DFT results

* ScAl₃GeO₈ [Cm, monoclinic]: PBEsol (remark: doubtful: the cell and its end members may not have kept one structure) formation energy referenced to the C2/m phases of Al₄GeO₈ and Sc₄GeO₈ 11.60 meV per atom
* BeZnSn₂P₂As₂ [P1, triclinic]: PET-OMat-S (machine-learned potential) E_f -0.20 eV per atom
* PtN₂O₂ [R3̄m, rhombohedral]: MACE-MPA-0+D3(BJ) (machine-learned potential) lowest Γ-point phonon frequency excluding acoustic modes (imaginary reported as negative) 44.72 1/cm
* LaPdAs [F4̄3m, cubic]: HSE06 atomic volume 23.8 Å3/atom
* SrAg₂Al₃ [P6/mmm, hexagonal]: PBEsol computed bandgap 0.00 eV
* Ta2Si [I4/mcm]: PBEsol+SOC computed bandgap 0.00 eV; vs experiment: band gap 0 eV (metallic, no gap)
* Ir7Ga [Fm-3m]: PBEsol (remark: without LO-TO splitting) highest optical phonon frequency at Γ 218 1/cm
* HfIr3 [Pm-3m]: AM05 atomic volume 15.0 Å3/atom; vs experiment: volume 15.13 Å³/atom (diffraction)